First-principles data

| compound | symmetry | method | remark | computed band gap [eV] | expt. |
|---|---|---|---|---|---|
| η-carbide-type Ti4Ir2O | - | DFT-r2SCAN | - | 0.00 | band gap 0 eV (metallic, no gap) |
| Ag1 Ba1 Dy1 Se3 | Cmcm, orthorhombic | DFT-HSE06 | 4f levels left out | 2.07 | - |